First-principles data

TiWRh<sub>2</sub> [P4/mmm] by PBE -> cell volume per atom 15.0 Å³ per atom
B2 AlCo [Pm-3m] by PBE -> cell volume per atom 11.6 Å³ per atom
TiGeO<sub>4</sub> [P2<sub>1</sub>/c] by LAK -> conduction-band effective mass 1.29 m_0
Sc<sub>2</sub>GaAlSe<sub>6</sub> [R3] by LDA -> E<sub>f</sub> -1.18 eV/atom
Ga<sub>2</sub>AlSbAs<sub>2</sub> [P3m1] by MACE-MPA-0 (machine-learned potential) (remark: without LO-TO splitting) -> maximum zone-center phonon frequency (no LO-TO splitting) 338 cm-1
alpha-MoCl<sub>3</sub>, biaxially strained by -3.6% in the (001) plane by rVV10 -> cell parameter a 5.928 angstrom, lattice parameter b 9.499 angstrom, lattice parameter c 6.420 angstrom, ρ 3.885 g/cm³, average nearest-neighbour interatomic distance 2.423 angstrom, shortest Cl–neighbor distance in the first coordination shell 2.389 angstrom [experiment: MoCl3 (C2/m): a = 6.112, b = 9.782, c = 6.315 Å (300 K, powder X-ray diffraction, on the paper's own axes); unstrained MoCl3 (α, C2/m): density = 3.74 g/cm³]
ordered In<sub>0.25</sub>Al<sub>0.75</sub>As [Pm] by MACE-MPA-0 (machine-learned potential) -> cell volume per atom 24.8 Å³ per atom
InGa<sub>2</sub>P<sub>2</sub>As [P3m1], external pressure of 4 GPa by r2SCAN (remark: without LO-TO splitting) -> maximum zone-center phonon frequency (no LO-TO splitting) 379 cm-1
PbSiP<sub>2</sub> [P3m1], biaxially strained by +0.8% in the (0001) plane by PBE+D3(BJ) -> cell parameter a 3.750 angstrom, lattice parameter c 8.438 angstrom, ρ 4.802 g/cm³, average nearest-neighbour interatomic distance 2.353 angstrom, shortest Pb–neighbor distance in the first coordination shell 2.639 angstrom, first-shell Pb bond distance (max.) 2.639 angstrom
In6PAs5 [P3m1] by LDA -> G<sub>H</sub> 28.06 GPa, Young's modulus (Voigt–Reuss–Hill average) 73.02 GPa, elastic tensor component C<sub>11</sub> 104.5 GPa, elastic tensor component C<sub>12</sub> 42.76 GPa, elastic tensor component C<sub>13</sub> 36.09 GPa, elastic tensor component C<sub>33</sub> 111.6 GPa
In<sub>8</sub>GeSiO<sub>16</sub> [P-1], external pressure of 2 GPa by HSE06@PBE -> calculated minimum vertical band gap 2.817 eV
ordered Cd<sub>0.625</sub>Zn<sub>0.375</sub>Te [Cm] by MACE-MPA-0+D3(BJ) (machine-learned potential) -> cell volume per atom 32.5 Å³ per atom